| Compound | Space group | Case | lab value | Functional | Result |
|---|---|---|---|---|---|
| CaPd₅ | No. 191 | on the lattice of CaCu5 | - | CHGNet 0.3.0 (machine-learned potential) | shear modulus (Hill average) 88.08 GPa; Young's modulus (Hill average) 241.4 GPa; elastic constant C11 355.3 GPa; elastic constant C12 231.9 GPa; elastic constant C13 286.0 GPa; elastic constant C33 634.4 GPa |
| ordered NiGe₀.₂₅Si₀.₇₅ | No. 6 | - | - | PET-OMat-S (machine-learned potential) | shear modulus (Hill average) 59.05 GPa; Young's modulus (Hill average) 157.3 GPa |
| HfZn | No. 221 | - | - | DFT (r2SCAN) | shear modulus (Hill average) 53.56 GPa; Young's modulus (Hill average) 140.7 GPa; elastic constant C11 159.6 GPa; elastic constant C12 108.8 GPa; elastic constant C44 87.81 GPa; Poisson's ratio (Hill average) 0.314 |
| InAlAs2 | P-4m2 | on the lattice of InAlP2 | - | PET-OMat-S (machine-learned potential) | shear modulus (Hill average) 26.15 GPa; Young's modulus (Hill average) 71.91 GPa; elastic constant C11 140.8 GPa; elastic constant C12 63.42 GPa; elastic constant C13 85.04 GPa; elastic constant C33 113.8 GPa |
| Cd2SnO4 | Fd-3m | - | - | DFT-PBE | shear modulus (Hill average) 35.41 GPa; Young's modulus (Hill average) 97.06 GPa; energy relative to the Pbam structure 96.58 meV/atom; Poisson's ratio (Hill average) 0.370; longitudinal speed of sound in a polycrystal 5.081 km/s; transverse speed of sound in a polycrystal 2.305 km/s |
| LaScY₂O₆ | No. 146 | - | - | SevenNet-0+D3(BJ) (machine-learned potential) | shear modulus (Hill average) 51.98 GPa; Young's modulus (Hill average) 138.7 GPa; elastic constant C11 235.2 GPa; elastic constant C12 130.4 GPa; elastic constant C13 96.18 GPa; elastic constant C33 168.1 GPa |
| MgCd₂SeTe₂ | No. 156 | - | - | DFT (r2SCAN) | shear modulus (Hill average) 14.57 GPa; Young's modulus (Hill average) 39.24 GPa; elastic constant C11 66.14 GPa; elastic constant C12 32.74 GPa; elastic constant C13 29.04 GPa |
| Ga4P2AsSb | Cm | - | - | GFN1-xTB (tight binding) | shear modulus (Hill average) 31.28 GPa; Young's modulus (Hill average) 80.35 GPa; Poisson's ratio (Hill average) 0.284; Vickers hardness (empirical estimate) 4.723 GPa; longitudinal speed of sound in a polycrystal 4.756 km/s; transverse speed of sound in a polycrystal 2.610 km/s |
| TiPb2TaO6 | Pmm2 | - | - | PET-OMat-S (machine-learned potential) | shear modulus (Hill average) 73.02 GPa; Young's modulus (Hill average) 188.5 GPa; Poisson's ratio (Hill average) 0.291; longitudinal speed of sound in a polycrystal 5.162 km/s; transverse speed of sound in a polycrystal 2.804 km/s; elastic Debye temperature 393.9 K |
| SrHfO₃ | No. 221 | on the lattice of SrTiO3 | unstrained SrHfO3 (orthorhombic perovskite, Pnma): shear modulus 87.9 GPa (ceramic, 298 K, 91% dense, ultrasonic pulse-echo), Young's modulus 220 GPa (ceramic, 298 K, 91% dense, ultrasonic pulse-echo) | DFT-PBEsol | shear modulus (Hill average) 151.5 GPa; Young's modulus (Hill average) 394.1 GPa; elastic constant C11 693.6 GPa; elastic constant C12 148.1 GPa; elastic constant C44 99.95 GPa |
| Ir4SiGe3 | Cm | - | - | MACE-MPA-0 (machine-learned potential) | shear modulus (Hill average) 72.39 GPa; Young's modulus (Hill average) 190.0 GPa |
| LaSc2AlO6 | R32 | - | - | MACE-MPA-0 (machine-learned potential) | shear modulus (Hill average) 51.50 GPa; Young's modulus (Hill average) 137.2 GPa; elastic constant C11 255.9 GPa; elastic constant C12 137.0 GPa; elastic constant C13 75.73 GPa; elastic constant C33 177.3 GPa |
| HfMoN₂ | No. 164 | - | - | MACE-MPA-0 (machine-learned potential) | shear modulus (Hill average) 115.9 GPa; Young's modulus (Hill average) 302.8 GPa; elastic constant C11 364.2 GPa; elastic constant C12 153.7 GPa; elastic constant C13 211.0 GPa; elastic constant C33 525.9 GPa |
| Mn₃Co₂O₅ | No. 166 | - | - | CHGNet 0.3.0 (machine-learned potential) | shear modulus (Hill average) 31.35 GPa; Young's modulus (Hill average) 86.41 GPa; elastic constant C11 165.0 GPa; elastic constant C12 99.82 GPa; elastic constant C13 93.07 GPa; elastic constant C33 163.5 GPa |
| In₂GaAlSe₆ | No. 187 | - | - | MACE-MPA-0 (machine-learned potential) | shear modulus (Hill average) 13.57 GPa; Young's modulus (Hill average) 37.76 GPa; elastic constant C11 77.78 GPa; elastic constant C12 68.36 GPa; elastic constant C13 32.43 GPa; elastic constant C33 97.71 GPa |
| W2MoSi6 | Fmmm | - | - | PET-OMAD-S (machine-learned potential) | shear modulus (Hill average) 166.1 GPa; Young's modulus (Hill average) 394.8 GPa |
| GeWO5 | Pm | - | - | MACE-MPA-0 (machine-learned potential) | shear modulus (Hill average) 68.50 GPa; Young's modulus (Hill average) 170.1 GPa; Poisson's ratio (Hill average) 0.242; longitudinal speed of sound in a polycrystal 5.497 km/s; transverse speed of sound in a polycrystal 3.207 km/s; elastic Debye temperature 462.8 K |
| Nb₇MoN₈ | No. 25 | - | - | PET-OMat-S (machine-learned potential) | shear modulus (Hill average) 176.6 GPa; Young's modulus (Hill average) 448.8 GPa; Poisson's ratio (Hill average) 0.271; longitudinal speed of sound in a polycrystal 8.256 km/s; transverse speed of sound in a polycrystal 4.628 km/s; elastic Debye temperature 693.6 K |
| ZnTe | P6222 | - | ZnTe (F-43m): shear modulus 23.5 GPa, Young's modulus 61 GPa (literature aggregate value), Poisson's ratio 0.3 (isotropic average of measured elastic constants), longitudinal speed of sound 3.8 km/s (298 K); ZnTe (cubic, F-43m): Debye temperature 225 K (single crystal) | MACE-MPA-0+D3(BJ) (machine-learned potential) | shear modulus (Hill average) 26.80 GPa; Young's modulus (Hill average) 69.79 GPa; Poisson's ratio (Hill average) 0.302; longitudinal speed of sound in a polycrystal 3.872 km/s; transverse speed of sound in a polycrystal 2.061 km/s; elastic Debye temperature 233.2 K |
| Li5TaSe5 | C2/m | - | - | MACE-MPA-0 (machine-learned potential) | shear modulus (Hill average) 16.10 GPa; Young's modulus (Hill average) 41.53 GPa; Poisson's ratio (Hill average) 0.289; longitudinal speed of sound in a polycrystal 3.547 km/s; transverse speed of sound in a polycrystal 1.931 km/s; elastic Debye temperature 231.2 K |
| Ga₂AlP₂Sb | No. 156 | on the lattice of Ga2AlAs2Sb | - | PET-OMat-S (machine-learned potential) | shear modulus (Hill average) 33.99 GPa; Young's modulus (Hill average) 80.26 GPa; elastic constant C11 88.36 GPa; elastic constant C12 18.69 GPa; elastic constant C13 15.42 GPa; elastic constant C33 101.5 GPa |
| ordered Ta₀.₅Nb₀.₅Te₄ | No. 89 | - | - | DFT-PBE | shear modulus (Hill average) 19.57 GPa; Young's modulus (Hill average) 48.90 GPa; elastic constant C11 69.02 GPa; elastic constant C12 16.57 GPa; elastic constant C13 8.87 GPa; elastic constant C33 86.58 GPa |
| CaPbNb2O6 | P4/mmm | - | - | SevenNet-l3i5 (machine-learned potential) | shear modulus (Hill average) 59.75 GPa; Young's modulus (Hill average) 159.7 GPa; elastic constant C11 329.7 GPa; elastic constant C12 84.60 GPa; elastic constant C13 79.69 GPa; elastic constant C33 315.1 GPa |
| Ru₂Ni₂SiGe₃ | No. 6 | - | - | PET-OMat-S (machine-learned potential) | shear modulus (Hill average) 79.93 GPa; Young's modulus (Hill average) 206.3 GPa |